Computed values

LDA run on RuIrNi [I4mm], on the lattice of RuCoNi finished: D(E) averaged from about 0.2 eV below to about 0.2 eV above E_F = 1.157 states/eV per atom, average band velocity magnitude at E_F = 4.211 10⁵ m/s
HSE06 run on BaSr2Zn3O6 [C2] finished: calculated band gap = 4.04 eV
PET-OMAD-S (machine-learned potential) run on C₄SiTa₃ [P4̄3m, cubic], +0.75% shear strain between [001] and [110] finished: energy relative to the unstrained structure = 0.132 meV per atom, σ_shear = 0.535 GPa
PBEsol run on ordered NiSi₀.₂₅Ge₀.₇₅ [Pm, monoclinic], +1% biaxial strain in the (100) plane finished: maximum distance from Ge to its first-shell neighbors = 2.809 Å, strain perpendicular to the (100) plane = -0.921 %
PBE run on rock-salt potassium chloride [Fm3̄m, cubic], at 2 GPa finished: calculated minimum direct band gap = 5.504 eV [lab value: KCl (NaCl type, Fm-3m) at ambient pressure: band gap 8.5 eV]
PBE+D3(BJ) run on In3GaSe4 [P3m1], +1% uniaxial strain along [11-20] finished: conduction-band effective mass = 0.07 m0
MACE-MPA-0 (machine-learned potential) run on ordered Ga₀.₂₅Al₀.₇₅N [R3̄m, rhombohedral], +1.5% biaxial strain in the (11-20) plane finished: energy relative to the unstrained structure = 6.610 meV per atom, average in-plane stress (σ_xx + σ_yy)/2 (tensile > 0) = 7.928 GPa
PBEsol run on La₂NbO₈Ta [P2, monoclinic], -0.5% uniaxial strain along [001] finished: conduction-band effective mass = 2.25 m0
PBE run on As₂NiO₆ [P3̄1m, trigonal], +2% biaxial strain in the (0001) plane finished: largest atomic spin magnetic moment = 1.651 μB, energy relative to the unstrained structure = 10.37 meV per atom, average in-plane stress (σ_xx + σ_yy)/2 (tensile > 0) = 8.279 GPa [lab value: unstrained As2NiO6 (P-31m): ordered moment 2.11 μB (for Ni, neutron powder diffraction)]
PBE0 run on Al₂NP [P6̄m2, hexagonal] finished: calculated band gap = 1.97 eV
PBE run on Fe2PtNi5 [Pmmm] finished: formation enthalpy = -0.12 eV/atom
MACE-MPA-0 (machine-learned potential) run on zinc-blende GaP [F-43m] finished: G_Hill = 41.22 GPa, Young's modulus E in the Hill approximation = 105.6 GPa, c11 = 120.6 GPa, c12 = 60.00 GPa, c44 = 50.64 GPa, Poisson's ratio (Hill) = 0.281 [lab value: shear modulus 56.5 GPa, Young's modulus 139 GPa (polycrystal, 298 K), C11 141.2 GPa (zincblende, single crystal, 300 K, n-type, 1-8e16 cm-3), C12 62.53 GPa (single crystal, 300 K), C44 70.47 GPa (zincblende, single crystal, 300 K, n-type, 1-8e16 cm-3), Poisson's ratio 0.305 (298 K)]
PET-OMat-S (machine-learned potential) run on NiGe [P213] finished: atomic volume = 13.2 Å³ per atom [lab value: NiGe (Pnma): volume 13.40 Å³/atom (diffraction)]
GFN1-xTB (tight binding) run on ordered Sn₀.₅Si₀.₅ [Pmma, orthorhombic] finished: atomic volume = 27.2 Å³ per atom
PBEsol run on V2AsPO8 [I-4], on the lattice of Al2AsPO8 finished: magnetization M = 0.33 μB per atom
PBEsol run on tetragonal MoO₆Sr₂Zn finished: ε_∞ (isotropic average) = 5.343, long-wavelength index of refraction (isotropic average) = 2.312, birefringence n_∥ − n_⊥ relative to the optic axis = 0.000